Computed values

VB4 (space group Immm, no. 71) / HSE06 / V/N: 7.7 Å3/atom
Fe2Al3Si (space group Fd-3m) / HSE06 / DOS near EF (about ±0.4 eV): 0.301 states/eV per atom
Y6AsBi3Sb2 (space group C2, no. 5), under uniaxial strain of -1.5% in the [100] direction / r²SCAN / V/N: 29.6 Å3/atom
TlInF6 (space group R-3, no. 148), fixed TlGaF6 cell / r²SCAN / elastic stiffness c33: 76.43 GPa / elastic stiffness c44: 38.24 GPa / Poisson's ratio (Hill): 0.376 / longitudinal acoustic velocity (polycrystalline average): 3.717 km/s / S-wave velocity of the polycrystalline material: 1.659 km/s / Debye temperature from elastic wave velocities: 235.4 K
Au2CdGeS4 (space group Pmn21, no. 31), under biaxial strain of +1.6% in the (100) plane, other dimensions fixed / GGA-PBEsol / CBM effective mass: 0.42 m₀
Lu6TeO12 (space group R-3, no. 148) / rSCAN (remark: doubtful: it includes the strain energy of another functional's geometry) / formation energy from the elements: -3.43 eV per atom
AuNiGa2 (space group P3m1, no. 156) / GGA-PBEsol / formation energy from the elements: -0.06 eV per atom
K3SbO4 (space group P-43n) / r²SCAN / CBM effective mass: 0.50 m₀
stannite-type Cu2HgGeS4, -1% (110) biaxial strain / HSE06 / relative change in the (110) interplanar spacing: 0.755 %
Tl2PdF3Cl (space group Amm2) / WC / bulk elastic modulus: 26 GPa
TiNbSn2As2 (space group P4mm, no. 99) / GGA-PBEsol / V/N: 19.4 Å3/atom
Fe3Co4Ge (space group P4/mmm, no. 123) / AM05 (remark: doubtful: it includes the strain energy of another functional's geometry) / formation energy from the elements: -0.10 eV per atom
Ni5CuSb2 (space group R-3m, no. 166) / PET-OMat-S (machine-learned potential) / elastic stiffness c11: 236.1 GPa / elastic stiffness c12: 131.4 GPa / elastic stiffness c13: 100.4 GPa / elastic stiffness c33: 264.7 GPa / elastic stiffness c44: 23.82 GPa
Sc4Sb3Se (space group Cmmm, no. 65) / r²SCAN / maximum first-shell Se–neighbour separation r_max: 2.864 Å
LiHfRhSn (space group F-43m) / MACE-MPA-0 (machine-learned potential) / longitudinal acoustic velocity (polycrystalline average): 4.813 km/s / S-wave velocity of the polycrystalline material: 2.607 km/s / Debye temperature from elastic wave velocities: 340.3 K
A15 Ti3Ir (space group Pm-3n) / MACE-MPA-0 (machine-learned potential) / V/N: 15.4 Å3/atom; vs experiment: volume 15.64 Å³/atom (diffraction)
rock-salt tantalum monocarbide / LAK / V/N: 11.3 Å3/atom; vs experiment: volume 11.04 Å³/atom (diffraction)
Ba7In3O2 (space group Cmmm, no. 65) / r²SCAN / softest optical mode frequency at q = 0 (negative if unstable): 31.10 1/cm
In2Al3As3Sb2 (space group Imm2, no. 44), +1% (001) biaxial strain / GGA-PBEsol / calculated minimum direct band gap: 0.323 eV
orthorhombic CsPbBr3 (space group Pnma) / PBEsol+D3(BJ) (remark: doubtful: it includes the strain energy of another functional's geometry) / structural energy difference relative to the Pm-3m form: -48.64 meV per atom
zinc metastannate (space group Amm2, no. 38) / GGA-PBEsol / CBM effective mass: 0.22 m₀
GeSc2Te4 (space group R-3m, no. 166) / rev-vdW-DF2 / formation energy from the elements: -0.29 eV per atom
ordered AlTe0.5Se0.5 (space group P3m1, no. 156) / BEEF-vdW / calculated minimum direct band gap: 1.576 eV
Y6Ga3O2 (space group I4/mmm, no. 139) / SevenNet-l3i5 (machine-learned potential) / softest optical mode frequency at q = 0 (negative if unstable): 43.59 1/cm